Simulation summary

Zr₂TaTe₆ (P3̄1m), spin polarisation off; r²SCAN; volume 30.9 Å³ per atom
Zn2GaCr3Se8 (R-3m); HSE; volume 21.2 Å³ per atom
CaCdZn₂Te₄ (I4̄2m); r²SCAN+rVV10; volume 33.2 Å³ per atom
BaBi₂W₄O₁₆ (C2/c); r²SCAN+rVV10; volume 14.0 Å³ per atom
AsTe₅ (Cmmm); r²SCAN+rVV10; volume 30.2 Å³ per atom
FeNbTe₃ (P2₁/m); r²SCAN+rVV10; volume 26.8 Å³ per atom
LiTi₂O₄ spinel; r²SCAN; volume 10.5 Å³ per atom; vs experimental value: volume 10.55 Å³/atom (diffraction)
BaSrMgSi₂O₇ (P2₁); r²SCAN; volume 14.5 Å³ per atom
MgZn2-type ScTc₂; r²SCAN; volume 16.8 Å³ per atom
Ta₃O₈ (Pmma); r²SCANh; volume 13.3 Å³ per atom; vs experimental value: volume 13.02 Å³/atom (diffraction)
cadmium diphosphide (I4₁22); r²SCAN+rVV10; volume 22.0 Å³ per atom; vs experimental value: CdP2 (Pna21): volume 23.07 Å³/atom (diffraction)
RbAg2FeV2O8 (P-3); r²SCAN+U; volume 13.7 Å³ per atom
CuAg5 (P4/mmm); r²SCAN; volume 16.3 Å³ per atom
Bi₂AsS (R3̄m); r²SCAN+rVV10; volume 25.8 Å³ per atom
ordered Ta₀.₅Nb₀.₅C (R3̄m); r²SCAN; volume 11.2 Å³ per atom
L10 MnPd (P4/mmm); r²SCAN; volume 14.7 Å³ per atom; vs experimental value: volume 14.84 Å³/atom (diffraction)
CsLi₂(OH)₃ (P2₁/m); r²SCAN; volume 11.3 Å³ per atom
Sc₂RhSn₆ (Cmmm); r²SCAN; volume 22.9 Å³ per atom
Ba₇SrTi₈O₂₄ (I4mm); r²SCAN+U; volume 12.8 Å³ per atom
ordered MoTe₀.₅S₁.₅ (P3m1); r²SCAN+rVV10; volume 19.7 Å³ per atom
SrLaCoO4 (I4mm); r²SCAN+U; volume 12.7 Å³ per atom
MnCoRhGa (F-43m); r²SCAN; volume 13.0 Å³ per atom
δ′-strontium metasilicate; r²SCAN; volume 13.7 Å³ per atom; vs experimental value: SrSiO3 (C2/c): volume 14.87 Å³/atom (293 K, diffraction)
Mg8Pt2Sn (C2/m); r²SCAN; volume 20.0 Å³ per atom